Compound & Symmetry & System & Functional & Remark & Result & experiment \\
\hline
wurtzite GaP & - & gallium-site silicon, -0.75% (0001) epitaxial strain, dopant fraction 1/18 & DFT-PBEsol & - & substitution energy 1.25 eV & - \\
monoclinic HgZn$_2$O$_3$ & Cm & - & DFT-PBEsol & - & E$_f$ -1.02 eV atom⁻¹ & - \\
SnGeSb4Te8 & Cm & sheet, 2 layers & PBE+D3(BJ) & - & average nearest-neighbor distance 2.975 Å; distance between the outermost atomic planes 24.96 Å; mean interlayer distance 13.80 Å & - \\
4H-ZnS & - & neutral zinc vacancy defect (site 2 of 2), 32-site supercell & PW91 & doubtful: the moment doesn't fit the electron count, so bands are partly filled on this k-mesh & net μ$_{spin}$ per cell 0.638 μB; highest spin moment of any atom 0.067 μB & - \\
monoclinic CoC$_2$N$_2$S$_2$ & C2/m & - & r2SCAN+rVV10 & - & length of lattice vector a 10.20 Å; b-axis lattice constant 3.584 Å; c-axis lattice parameter 5.925 Å & a = 10.612, b = 3.709, c = 6.14 Å (1.5 K, neutron powder diffraction, on the paper's own axes) \\
cubic VPt$_3$(111) surface & Pm-3m & film 9.0 angstroms in thickness & DFT (r2SCAN) & doubtful: it includes the strain energy of another functional's geometry & surface formation energy 1.94 J/m² & - \\
orthorhombic Ni$_3$Cu$_3$Sn$_2$ & Pmm2 & - & DFT (r2SCAN) & - & density of electronic states g(E) within roughly 0.4 eV on either side of the Fermi level 0.500 states/eV per atom & - \\
monoclinic IrTe$_2$ & C2/m & - & MACE-MPA-0 (machine-learned potential) & - & volume per atom 24.7 Å³ per atom & IrTe2 (C2): volume = 23.77 Å³/atom (100 K, diffraction) \\
rhombohedral Cd$_2$HgZn$_2$S$_5$(11-20) surface & R3m & film 8.1 angstroms in thickness & DFT-PBE & - & average nearest-neighbor distance 2.409 Å; slab thickness between the outermost nuclei 6.903 Å; shortest interatomic distance 2.278 Å & - \\
triclinic Al$_3$InGa$_2$N$_6$ & P1 & aluminum-site manganese (site 2 of 3), 1 of 9 replaced & DFT-PBE & - & net μ$_{spin}$ per cell 4 μB & - \\
trigonal CoPdNi(11-20) surface & P3m1 & film 5.2 angstroms in thickness & revPBE & doubtful: it includes the strain energy of another functional's geometry & surface formation energy 1.86 J/m² & - \\
Ga4TeSeS2 & Cm & sheet, 1 layer & rev-vdW-DF2 & - & E$_f$ -0.50 eV atom⁻¹ & - \\